Measurements on WO3 (P4/nmm) find a volume of 13.83 Å³/atom (diffraction). We ran HSE06 hybrid DFT on alpha-tungsten trioxide (P4/nmm) and found that its volume per atom is 13.9 Å³/atom.